DFT results

Task: estimate the r²SCAN result for Sr3Mg2O5 (space group Immm).
Answer: volume 14.6 Å³ per atom

Q: What does HSE give for rhombohedral BiAlO3 (space group R3c)?
A: The volume is 11.1 Å³ per atom.

Task: estimate the r²SCAN result for Ba3Sc4O9 (space group R-3).
Answer: volume 14.4 Å³ per atom

Task: estimate the r²SCAN result for Mo2CuP (space group C2/m).
Answer: volume 13.4 Å³ per atom

Measurements on K2TeS3 (P21/c) find a volume of 31.75 Å³/atom (293 K, diffraction).
Task: estimate the r²SCAN result for K2TeS3 (potassium trithiotellurite) (space group P21/c).
Answer: volume 32.2 Å³ per atom

Q: What does r²SCAN give for HfTa5C6 (space group C2/m)?
A: The volume is 11.3 Å³ per atom.

As measured, MnB (Pnma) has a volume of 8.58 Å³/atom (diffraction).
Task: estimate the r²SCAN result for CrB-type manganese monoboride.
Answer: volume 8.3 Å³ per atom

Task: estimate the r²SCAN result for Hf3Co2In3 (space group Cmcm).
Answer: volume 19.4 Å³ per atom

As measured, Ta3S2 (Aem2) has a volume of 18.05 Å³/atom (diffraction).
Q: What does r2SCAN+rVV10 give for Ta3S2 (space group I4/mmm)?
A: The volume is 17.3 Å³ per atom.

Task: estimate the r²SCAN result for Cs2Te3 (space group Cmc21).
Answer: volume 47.0 Å³ per atom

Task: estimate the r²SCAN result for La4SbTe7 (space group P-4m2).
Answer: volume 32.1 Å³ per atom

Task: estimate the HSE06+D3 result for CaSb2F12 (space group P-1).
Answer: volume 15.0 Å³ per atom